DFT results

rev-vdW-DF2 run on β-tin selenide finished: calculated density = 6.117 g/cm³, average nearest-neighbor distance ⟨d_NN⟩ = 2.742 Å, unit cell dimension a = 4.261 Å, cell length b = 11.78 Å, c-axis lattice parameter = 4.278 Å, Sn-site bond length averaged over the 5 nearest neighbours = 2.968 Å; vs experiment: SnSe (orthorhombic, Pnma): density 6.179 g/cm³ (300 K)
GGA-PBEsol run on NaHgSb (space group P6_3/mmc) finished: calculated density = 6.706 g/cm³, average nearest-neighbor distance ⟨d_NN⟩ = 3.003 Å, unit cell dimension a = 4.765 Å, c-axis lattice parameter = 8.698 Å, Na-site bond length averaged over the 12 nearest neighbours = 3.507 Å
GGA-PBE run on PtPdGe2 (space group Pmc2_1) finished: calculated density = 11.07 g/cm³, average nearest-neighbor distance ⟨d_NN⟩ = 2.514 Å, unit cell dimension a = 3.697 Å, cell length b = 6.248 Å, c-axis lattice parameter = 5.801 Å, Pd-site bond length averaged over the 6 nearest neighbours = 2.609 Å
GGA-PBE run on In2GaP3 (space group P3m1) finished: calculated density = 4.418 g/cm³, average nearest-neighbor distance ⟨d_NN⟩ = 2.479 Å, unit cell dimension a = 4.108 Å, c-axis lattice parameter = 10.09 Å, P-site bond length averaged over the 4 nearest neighbours = 2.519 Å
GGA-PBE run on B8 magnesium telluride finished: calculated density = 4.729 g/cm³, average nearest-neighbor distance ⟨d_NN⟩ = 2.988 Å, unit cell dimension a = 4.234 Å, c-axis lattice parameter = 6.872 Å, shortest Mg–X distance (X any atom) = 2.988 Å; vs experiment: MgTe (wurtzite, P63mc): density 3.85 g/cm³
GGA-PBE run on In3PSb2 (space group Fmm2) (remark: doubtful: the cell's symmetry or starting geometry may have kept it from a lower structure) finished: calculated density = 6.444 g/cm³, average nearest-neighbor distance ⟨d_NN⟩ = 2.846 Å
LDA run on Y3InN4 (space group Pm-3m) finished: calculated density = 6.642 g/cm³, average nearest-neighbor distance ⟨d_NN⟩ = 2.391 Å, unit cell dimension a = 4.783 Å, Y-site bond length averaged over the 6 nearest neighbours = 2.391 Å
GGA-PBEsol run on Sc3AlO6 (space group R3) finished: calculated density = 3.987 g/cm³, average nearest-neighbor distance ⟨d_NN⟩ = 1.972 Å, unit cell dimension a = 5.193 Å, c-axis lattice parameter = 13.79 Å, Sc-site bond length averaged over the 6 nearest neighbours = 2.120 Å
GGA-PBEsol run on GeNiSi (space group F-43m) finished: calculated density = 6.232 g/cm³, average nearest-neighbor distance ⟨d_NN⟩ = 2.398 Å, unit cell dimension a = 5.539 Å, Ge-site bond length averaged over the 4 nearest neighbours = 2.398 Å
GGA-PBE run on CaMnF2I2 (space group R-3m) finished: calculated density = 3.135 g/cm³, average nearest-neighbor distance ⟨d_NN⟩ = 2.332 Å, unit cell dimension a = 5.872 Å, c-axis lattice parameter = 20.58 Å, Mn-site bond length averaged over the 2 nearest neighbours = 2.553 Å
r²SCAN run on InAlN2 (space group R3m) finished: calculated density = 5.455 g/cm³, average nearest-neighbor distance ⟨d_NN⟩ = 1.949 Å, unit cell dimension a = 3.302 Å, c-axis lattice parameter = 16.43 Å, Al-site bond length averaged over the 4 nearest neighbours = 1.953 Å
GGA-PBE run on ferric arsenate (FeAsO4) (space group Cmcm) finished: calculated density = 4.386 g/cm³, average nearest-neighbor distance ⟨d_NN⟩ = 1.757 Å, unit cell dimension a = 5.539 Å, cell length b = 8.254 Å, c-axis lattice parameter = 6.451 Å, As-site bond length averaged over the 4 nearest neighbours = 1.728 Å; vs experiment: FeAsO4 (monoclinic, P21/c): density 4.32 g/cm³ (single crystal, specific gravity)
rev-vdW-DF2 run on Pb4SSe3 (space group Pmm2) finished: calculated density = 7.952 g/cm³, average nearest-neighbor distance ⟨d_NN⟩ = 3.028 Å, unit cell dimension a = 4.319 Å, cell length b = 12.27 Å, c-axis lattice parameter = 4.325 Å, Pb-site bond length averaged over the 3 nearest neighbours = 3.037 Å
GGA-PBE run on LaNi2P2 (space group I4/mmm) finished: calculated density = 6.810 g/cm³, average nearest-neighbor distance ⟨d_NN⟩ = 2.470 Å, unit cell dimension a = 4.010 Å, c-axis lattice parameter = 9.652 Å, P-site bond length averaged over the 5 nearest neighbours = 2.354 Å; vs experiment: a = 4.007, c = 9.632 Å (diffraction)
GGA-PBE run on CaCdAsI (space group Pmm2) finished: calculated density = 3.693 g/cm³, average nearest-neighbor distance ⟨d_NN⟩ = 2.784 Å, unit cell dimension a = 4.665 Å, cell length b = 4.989 Å, c-axis lattice parameter = 6.845 Å, Cd-site bond length averaged over the 2 nearest neighbours = 2.580 Å
GGA-PBE run on PdAuCu2Sn2 (space group Cmcm) finished: calculated density = 10.30 g/cm³, average nearest-neighbor distance ⟨d_NN⟩ = 2.694 Å, unit cell dimension a = 5.676 Å, cell length b = 13.33 Å, c-axis lattice parameter = 5.692 Å